| compound | symmetry | case | theory | remark | work function [eV] | experimental value |
|---|---|---|---|---|---|---|
| ZrP2 | Pnma | (010) surface, 7.0 Å film | r²SCAN+rVV10 | - | 4.55 | - |
| SbAsP2 | P1 | sheet, 3 layers | PBE+D3(BJ) | doubtful | 3.67 | - |
| Sn₂Zr | Fddd, #70 | (010) surface plane, 12.1 Å thick layer | DFT-LDA | - | 4.62 | - |
| AuCu3-type In₃Sc | Pm3̄m, #221 | (111) surface plane, 12.9 Å thick layer | revPBE | - | 3.92 | - |
| MoPBr | P6₃mc, #186 | 2D form, layer count 2 | HSE03 | doubtful: the step to a band edge, which was taken from another method's bands, may not hold here | 6.21 | - |
| CuO | P4₂/mmc, #131 | (101) surface plane, 5.0 Å thick layer | PBE+D3(BJ) | - | 5.09 | CuO (C2/c): work function = 5.34 eV (photoemission) |
| CoPd | P-6m2 | (11-20) surface, 7.9 Å film | GGA-PBE | - | 4.42 | - |
| NiAl | R-3m | (10-10) surface, 3.9 Å film | GGA-PBE | - | 4.45 | NiAl (CsCl structure (B2), Pm-3m): work function = 4.81 eV ((110) face, photoemission low-energy cutoff) |
| ZnNaSb | P4/nmm, #129 | (100) surface plane, 6.6 Å thick layer | GGA-PBEsol | - | 3.51 | - |
| Bi₂Pt | I4/mmm, #139 | (100) surface plane, 8.5 Å thick layer | GGA-PBEsol | - | 4.46 | - |
| VS₂ | P3̄m1, #164 | 2D form, layer count 2 | PBE+D3(BJ) | - | 5.55 | - |
| Cu₂Co | C2/m, #12 | (100) surface plane, 6.1 Å thick layer | r2SCAN meta-GGA | doubtful: the run may have ended in a false, metastable or unconverged electronic or spin state | 4.92 | - |